Calculated properties

According to HSE, neutral Se_Ge (site 6 of 6) in Ge6SSe4Te (P1, no. 1) (24-atom supercell, referenced to the pure elements) (remark: doubtful: it includes the strain energy of another functional's geometry) has a defect formation enthalpy ΔH_f of 1.61 eV.

At the optB86b-vdW level, a slab cut parallel to the (10-10) plane of CuIn (with a thickness of about 11 Å) shows a density of electronic states g(E) within roughly 0.2 eV on either side of the Fermi level of 0.425 states/eV per atom.

According to HSE, C_N (next to 2 Ga and 2 In) in ordered In0.2Ga0.8N (Imm2, no. 44) (on 1 of 15 sublattice sites) has a computed maximum gap around the Fermi energy of 1.110 eV, a computed HOMO-LUMO energy gap ΔE_HL of 1.110 eV, a total spin moment per cell of 1 Bohr magnetons and a highest spin moment of any atom of 0.436 Bohr magnetons. In the lab, In0.2Ga0.8N (alloy, P63mc) shows a band gap of 2.66 eV (film, 45 nm, band-edge photoluminescence peak).

At the PBEsol+D3(BJ) level, In_Zn (site 4 of 5) in MgZn5S4Se2 (Cm, no. 8) (on 1 of 10 sublattice sites) shows a computed maximum gap around the Fermi energy of 1.269 eV and a computed HOMO-LUMO energy gap ΔE_HL of 0.000 eV.

At the HSE level, the (11-20) surface of LiVSe2 (R3m, no. 160) (13.4 Å slab) shows a CBM depth below vacuum of 4.13 eV.

According to r²SCAN, the (100) surface of Sr2CuOsO6 (I4/m) (5.3 Å film) has a highest spin moment of any atom of 0.416 Bohr magnetons.

According to GGA-PBEsol, the (110) surface of Y2PtAl (P4/mmm, no. 123) (10.0 Å slab) has a density of electronic states g(E) within roughly 0.2 eV on either side of the Fermi level of 0.629 states/eV per atom.

At the TASK level, the (001) surface of Pd4Cu5 (Immm, no. 71) (10.6 Å slab) shows a work function φ of 4.44 eV.